Simulation summary

Q: What does LDA give for YSc3InN5 [Cm] (+2.4% strain applied along the [010] axis)?
A: The volume is 12.0 A^3/atom.

Q: What does PBEsol give for NiHgO2 [P21/c]?
A: The volume is 12.7 A^3/atom.

Task: estimate the PBEsol result for Au5Cu3Sn8 [P2/m] (+1% strain applied along the [001] axis).
Answer: volume 21.0 A^3/atom

Task: estimate the GFN1-xTB (tight binding) result for InGa2N3 [P3m1].
Answer: volume 14.3 A^3/atom

Task: estimate the LDA result for PbGa5P4 [R3m].
Answer: volume 21.2 A^3/atom

Q: What does PBEsol give for TaMoN2 [P3m1]?
A: The volume is 10.2 A^3/atom.

Task: estimate the rev-vdW-DF2 result for W3N8 [Cmmm] (+0.5% equibiaxial strain in (100)).
Answer: volume 12.1 A^3/atom

Q: What does GFN1-xTB (tight binding) give for Ga4As3Bi [Pmm2] (-1.5% equibiaxial strain in (001))?
A: The volume is 26.8 A^3/atom.

Q: What does PBE+U give for Ag2MnInF7 [Imma]?
A: The volume is 15.7 A^3/atom.

Task: estimate the PBEsol result for Ba2SnTiO6 [P4/mmm] (under 6 GPa).
Answer: volume 12.8 A^3/atom

Q: What does MACE-MPA-0 (machine-learned potential) give for In2NAs [R3m] (+0.8% equibiaxial strain in (0001))?
A: The volume is 22.6 A^3/atom.

Q: What does PBEsol give for Mn2FePtNi12 [Pmmm]?
A: The volume is 11.0 A^3/atom.

Q: What does GFN1-xTB (tight binding) give for W3ReS6Se2 [P3m1] (remark: doubtful: it relaxed to a cell whose proportions differ from the given one's by over 8%)?
A: The volume is 17.5 A^3/atom.

Task: estimate the PET-OMAD-S+D3(BJ) (machine-learned potential) result for alpha-NaS (+1% equibiaxial strain in (0001)).
Answer: volume 21.1 A^3/atom
Experimentally, unstrained NaS (R-3m) has a volume of 26.23 Å³/atom (diffraction).

Q: What does PBE give for Ba2LaTaO6 [R-3] (+1.5% equibiaxial strain in (0001))?
A: The volume is 16.7 A^3/atom.

Task: estimate the MACE-MPA-0 (machine-learned potential) result for YNbO4 [P-4m2] (under 12 GPa).
Answer: volume 11.1 A^3/atom
In the lab, YNbO4 (C2/c) at ambient pressure shows a volume of 12.36 Å³/atom (diffraction).